DFT results

calcium cadmium oxide Ca₂CdO₃ in P-3m1
functional: SevenNet-0+D3(BJ) (machine-learned potential)
stiffness matrix element C44: 54.44 GPa
Poisson's ratio (Hill): 0.288
longitudinal sound velocity vl (polycrystalline): 6.303 km s⁻¹
polycrystalline transverse sound velocity: 3.440 km s⁻¹
elastic Debye temperature θD: 478.7 K

intermetallic Fe₂Ni in Immm
functional: r2SCAN
remark: doubtful: it relaxed to a cell whose proportions differ from the given one's by over 8%
Poisson's ratio (Hill): 0.325
longitudinal sound velocity vl (polycrystalline): 5.895 km s⁻¹
polycrystalline transverse sound velocity: 3.001 km s⁻¹
elastic Debye temperature θD: 442.9 K
measured: Fe2Ni (alloy, Fm-3m): Debye temperature 372.7 K (from elastic constants, from ultrasonic elastic constants at 298 K)

IrCo₂GeSi₂ in Amm2
functional: HSE06
remark: doubtful: it relaxed to a cell whose proportions differ from the given one's by over 8%
electronic DOS in a window of about ±0.2 eV centered on the Fermi energy: 0.227 states/eV per atom
spin polarization near EF: 45.49 %
largest local magnetic moment (spin contribution): 1.442 μ_B

TiPtGe in P4/nmm
functional: PBEsol
formation energy per atom: -0.56 eV atom⁻¹

intermetallic Ba₅Al₆ in P-6m2
functional: r2SCAN
stiffness matrix element C33: 54.55 GPa
stiffness matrix element C44: 14.74 GPa
Poisson's ratio (Hill): 0.240
longitudinal sound velocity vl (polycrystalline): 3.667 km s⁻¹
polycrystalline transverse sound velocity: 2.145 km s⁻¹
elastic Debye temperature θD: 221.6 K

intermetallic Fe₂Pt₃Pd₇ in C2/m
functional: mTASK
computed bandgap energy: 0.00 eV

barium bismuth sulfide BaBi₂S₄ in Cmcm, on the lattice of SrBi2S4
functional: PBEsol
remark: doubtful
extinction coefficient at 589 nm: 0.864

lead oxide Pb₂O₃ in P2₁/c
functional: SOGGA
remark: doubtful: it includes the strain energy of another functional's geometry
formation energy per atom: -1.01 eV atom⁻¹
measured: formation enthalpy -491.7 kJ/mol (298 K)

CaTiH6 in R-3
functional: LC-ωPBE
computed Eg (direct): 5.161 eV

intermetallic BaTiBi₂ in Cmcm
functional: r2SCAN
ρ: 7.376 g/cm³
average nearest-neighbor distance: 2.968 Å
unit-cell parameter a: 4.981 Å
unit-cell parameter b: 19.37 Å
cell length c: 5.630 Å
average Bi-site bond length (first coordination sphere): 2.806 Å

magnesium lead zinc sulfide Mg₂PbZnS₄ in P3m1
functional: LDA
remark: doubtful: it includes the strain energy of another functional's geometry
formation energy per atom: -1.01 eV atom⁻¹

C4H4O2 in P21, at 1 GPa
functional: HSE06+D3
unit-cell parameter a: 3.695 Å
unit-cell parameter b: 6.926 Å
cell length c: 7.552 Å
ρ: 1.477 g/cm³
average nearest-neighbor distance: 1.124 Å
shortest O–X distance (X in the first shell): 1.011 Å
measured: C4H4O2 (P21): a = 3.942, b = 7.11, c = 7.878 Å (single crystal, 298 K, single-crystal X-ray diffraction, on the paper's own axes)

La₂Ni₂SnSiP₂ in P4mm
functional: PET-OMat-S (machine-learned potential)
formation energy per atom: -0.88 eV atom⁻¹

intermetallic RuIrNi₃Al₅ in P4mm
functional: r2SCAN
formation energy per atom: -0.79 eV atom⁻¹

Hf₂ZrSiO₈ in P-42m
functional: LAK
atomic volume: 10.6 Å³ per atom

scandium iridium oxide Sc₃IrO₆ in R-3
functional: MS1
computed bandgap energy: 2.44 eV

intermetallic NbCo₂Ir in Fm-3m, on the lattice of NbCo2Al
functional: LAK
magnetic moment: 1.16 μB per atom

Ti3Au5 in P4/mmm
functional: rSCAN
electronic DOS in a window of about ±0.2 eV centered on the Fermi energy: 0.614 states/eV per atom
spin polarization near EF: 24.29 %
largest local magnetic moment (spin contribution): 0.763 μ_B

In3Ga5Se5S3 in P3m1
functional: r2SCAN+D3(BJ)
atomic volume: 25.1 Å³ per atom

intermetallic Nb₃Au₄ in I4/mmm
functional: r2SCAN
formation energy per atom: -0.12 eV atom⁻¹

sodium silver thallium sulfide Na₂AgTl₃S₆ in C2/m
functional: PBEsol
atomic volume: 21.2 Å³ per atom

intermetallic AgBi in P6₃/mmc
functional: vdW-DF-C09
remark: doubtful
electronic DOS in a window of about ±0.2 eV centered on the Fermi energy: 0.409 states/eV per atom

D03 Cu₃Al, +0.5% uniaxial strain along [111]
functional: MS1
electronic DOS in a window of about ±0.2 eV centered on the Fermi energy: 0.259 states/eV per atom
average vF: 12.03 10⁵ m/s
strain-induced change in total energy: 0.018 meV per atom
uniaxial stress σ (positive in tension): 1.457 GPa

RuAgCu2 in P2/m
functional: PBEsol
electronic DOS in a window of about ±0.2 eV centered on the Fermi energy: 0.457 states/eV per atom
average vF: 4.753 10⁵ m/s